Simulation summary

Within MACE-MPA-0 (machine-learned potential), CuZnO2 in P3m1, No. 156 is found to have a bulk modulus B of 126 GPa. Within MACE-MPA-0 (machine-learned potential), Pb3Ti2SnO9 in Cm, No. 8 (+0.75% biaxial strain parallel to (001)) is found to have an E_strain of 0.828 meV per atom and a mean in-plane stress σ∥ (positive = tensile) of 1.181 GPa. cubic strontium zirconate was studied in PBE, where its Poisson's ratio (Hill) equals 0.256, its polycrystalline longitudinal sound velocity equals 7.260 km/s, its transverse elastic wave velocity in the polycrystal equals 4.156 km/s and its Debye temperature ΘD from the average sound velocity equals 563.4 K. In experiments on SrZrO3 (Pnma), the Poisson's ratio is 0.25. Within HSEsol, BaPbZrHfO6 in Pmm2, No. 25 (at the lattice parameters of BaPbZrTiO6) is found to have a theoretical Eg (direct) of 5.197 eV. Within MACE-MPA-0 (machine-learned potential), Hf3Si3N8 in R-3m is found to have a bulk modulus B of 250 GPa. Within PBE, rutile VO2 in P42/mnm is found to have an average DOS within approximately ±0.2 eV of the Fermi level of 0.514 states/eV per atom, a near-EF spin polarization of 98.02 % and a maximum site-projected spin moment of 1.035 Bohr magnetons. cadmium chloride (CdCl2) in R-3m, No. 166 was studied in GW (G0W0 from PBE), where its theoretical Eg (direct) equals 5.521 eV. Experimentally, it has a band gap of 6.4 eV (single crystal, near-normal-incidence reflectance). BP in Fmm2 was studied in rVV10, where its theoretical Eg (direct) equals 0.862 eV. Experiment gives BP (F-43m) a smallest direct gap of 4.25 eV (film, photo- and electroreflectance).